Computed values

2H-tantalum disulphide, two-dimensional structure, 2L
functional: PBE+D3(BJ)
work function φ: 5.9 eV
expt.: TaS2 (P63/mmc): work function 5.6 eV